{"compound": "magnesium zinc scandium oxide MgZnSc₄O₈", "space_group": "F4̄3m", "method": "MACE-MPA-0 (machine-learned potential)", "bulk modulus K [GPa]": 149}
{"compound": "Ba3PbO", "space_group": "Pm-3m", "system": "on the lattice of Sr3PbO", "method": "vdW-DF-cx", "bulk modulus K [GPa]": 82}
{"compound": "scandium gallium nitride ScGaN₂", "space_group": "P3m1", "method": "PET-OMAD-S (machine-learned potential)", "bulk modulus K [GPa]": 155}
{"compound": "diamond-cubic Ge", "method": "rSCAN", "bulk modulus K [GPa]": 72, "experiment": "bulk modulus = 75 GPa (4-coordinated)"}
{"compound": "barium ruthenium niobium oxide Ba₂RuNbO₆", "space_group": "P4/mmm", "method": "MACE-MPA-0 (machine-learned potential)", "bulk modulus K [GPa]": 155}
{"compound": "GdCo2GeSi", "space_group": "I4mm", "method": "MACE-MPA-0 (machine-learned potential)", "bulk modulus K [GPa]": 129}
{"compound": "MgGeN₂", "space_group": "P3m1", "method": "DFT (PBE)", "bulk modulus K [GPa]": 128}
{"compound": "strontium titanium nickel arsenide SrTiNi₂As₂", "space_group": "R3m", "method": "PET-OMat-S (machine-learned potential)", "bulk modulus K [GPa]": 82}
{"compound": "indium telluride InTe", "space_group": "R3m", "method": "PBE+D3(BJ)", "bulk modulus K [GPa]": 24, "experiment": "InTe (I4/mcm): bulk modulus = 28.7 GPa (high-pressure diffraction)"}
{"compound": "InGaPSb", "space_group": "R3m", "system": "at 3 GPa", "method": "DFT (PBEsol)", "bulk modulus K [GPa]": 72}
{"compound": "PbGeSi₆", "space_group": "P3m1", "method": "PET-MAD-S 1.6 (machine-learned potential)", "bulk modulus K [GPa]": 72}
{"compound": "Bi", "space_group": "Im-3m", "method": "r2SCAN+D3(BJ)", "bulk modulus K [GPa]": 60, "experiment": "Bi (R-3m): bulk modulus = 31.3 GPa (cast)"}
{"compound": "hcp Al", "space_group": "P63/mmc", "system": "started as hcp", "method": "MACE-MPA-0 (machine-learned potential)", "bulk modulus K [GPa]": 77, "experiment": "Al (Fm-3m): bulk modulus = 75 GPa (pure, soft)"}
{"compound": "wurtzite AlAs", "system": "same cell size and shape as GaAs", "method": "DFT (LDA)", "bulk modulus K [GPa]": 76, "experiment": "unstrained AlAs (zincblende, F-43m): bulk modulus = 77 GPa"}
{"compound": "Y2GaN3", "space_group": "P-3m1", "system": "at 10 GPa", "method": "DFT (r2SCAN)", "bulk modulus K [GPa]": 221}
{"compound": "Ni-Mn-In compound Ni₂MnIn", "space_group": "Pm3̄m", "method": "SevenNet-0 (machine-learned potential)", "bulk modulus K [GPa]": 118}